r²SCAN+rVV10 predicts that AlNaTe2 [Amm2] has a near-Fermi-level density of states (DOS, window half-width ≈ 0.2 eV) of 0.393 states/eV per atom and a mean Fermi speed of 6.233 10⁵ m/s.
PBE0@PBE gives NbYO4 [P2_1/c] (+2.4% (001) biaxial strain) a calculated minimum vertical band gap of 4.846 eV. In the lab, unstrained NbYO4 (monoclinic fergusonite, C2/c) shows a band gap of 4.56 eV (powder, 300 K, diffuse reflectance).
PBE+U+D3(BJ) gives beta-Cu2P2O7 (-1% (100) biaxial strain) (remark: not the ground state) a highest spin moment of any atom of 0.762 μB.
HSE gives wurtzite GaP [P63mc] a calculated band gap of 2.2 eV. Experimentally, GaP (P63mc) has a band gap of 2.19 eV (nanostructure, film, 10 K, photoluminescence excitation).
GGA-PBE gives AlSc2BiO6 [R3] a m_h* (harmonic average over directions) of 3.586 mₑ.
GGA-PBE gives NbTaZrN3 [C2/c] (remark: doubtful: the cells may differ in a second way, such as a distortion that only some of them made, so their differences needn't come from the stated change) a near-Fermi-level density of states (DOS, window half-width ≈ 0.4 eV) of 0.346 states/eV per atom and a total energy with respect to the Imm2-ordered phase of -14.34 meV per atom.
TPSS predicts that Cd2SnPb2Te5 [R3m] has an E_f of -0.3 eV atom⁻¹.
MACE-MPA-0 (machine-learned potential) predicts that a sheet of TiHfS2Se2 has an E_f of -1.2 eV atom⁻¹.
r²SCAN gives PtNa2O2 [Immm] (uniaxial strain ε = +0.5% along [001]) (remark: without LO-TO splitting) a maximum zone-center phonon frequency (no LO-TO splitting) of 556 cm-1.
GGA-PBEsol gives ilmenite-type SnMnO3 ([11-20]–[0001] shear strain: +0.75%) (remark: not the ground state) a nearest-neighbor distance averaged over all atoms of 2.064 Å, a minimum first-shell distance around O of 2.058 Å and a d_max from O to its first coordination shell of 2.331 Å.
PBE+D2 predicts that InScAl2N4 [I-4m2] has an atomic volume of 10 A^3/atom.
PW91 gives ZrHfS3O [Imma] (Imm2-ordered, unlike-pair fraction 36%) (remark: doubtful: it includes the strain energy of another functional's geometry) a total energy with respect to the Amm2-ordered phase of 26.65 meV per atom.
GGA-PBEsol predicts that B1 MgS (-1.5% strain along [001], no Poisson relaxation) (remark: without LO-TO splitting) has a maximum zone-center phonon frequency (no LO-TO splitting) of 280 cm-1. In experiments on unstrained MgS (Fm-3m), the highest zone-centre phonon is 240 cm⁻¹ (infrared spectroscopy).
GGA-PBE gives MgO (uniaxial strain ε = +1.5% along [111]) an atomic volume of 10 A^3/atom. Experimentally, unstrained MgO (Fm-3m) has a volume of 9.44 Å³/atom (diffraction).
GGA-PBE predicts that Hf2GeSn [P3m1] has a calculated density of 9.503 g/cm3, a nearest-neighbor distance averaged over all atoms of 2.874 Å, a unit-cell parameter a of 3.248 Å, a cell parameter along the c axis of 10.49 Å and a Hf-site bond distance averaged over the first neighbor shell of 2.963 Å.
r²SCAN predicts that GaIn3SbAs3 [Pmm2] (+1% (001) biaxial strain) has a d_max from As to its first coordination shell of 2.662 Å and a (001) out-of-plane strain of -1.012 %.
r²SCAN+D4 predicts that GaNaSSe [P-6m2] has a near-Fermi-level density of states (DOS, window half-width ≈ 0.2 eV) of 0.465 states/eV per atom.
HSE06@PBE gives Hf2SrBaO6 [P4/mmm] (-2% (001) biaxial strain) a calculated band gap of 5.4 eV.
GGA-PBE gives chalcopyrite AlAgSe2 (-1.5% (110) biaxial strain) a unit-cell parameter a of 6.027 Å, a cell parameter along the c axis of 10.96 Å, a calculated density of 4.888 g/cm3, a nearest-neighbor distance averaged over all atoms of 2.471 Å, a minimum first-shell distance around Al of 2.410 Å and a d_max from Al to its first coordination shell of 2.419 Å. Experiment gives unstrained AlAgSe2 (chalcopyrite, I-42d) a = 5.96, c = 10.74 Å and a density of 5.07 g/cm³ (X-ray).
GGA-PBE predicts that Zn3Mg4O7 [R-3m] (+2.4% (0001) biaxial strain) has a m_h* (harmonic average over directions) of 1.359 mₑ, an elastic strain energy of 11.45 meV per atom and a mean in-plane stress (negative in compression) of 7.465 GPa.
r²SCAN gives PbSnTe2 [P4/mmm] (+2.4% uniaxial strain along [001], other dimensions held) a nearest-neighbor distance averaged over all atoms of 3.229 Å, a minimum first-shell distance around Pb of 3.229 Å and a d_max from Pb to its first coordination shell of 3.307 Å.
GGA-PBEsol predicts that a sheet of CuBr has an average in-plane Young's modulus of the sheet of 26.04 N/m.
PET-OMAD-S (machine-learned potential) gives Cs2Pb2Cl3Br3 [P4mm] a total energy with respect to the Pmmm-ordered phase of 4.459 meV per atom.
GGA-PBEsol gives WS3 [Pm-3m] (+1.5% (001) biaxial strain) a mean in-plane stress (negative in compression) of 3.411 GPa.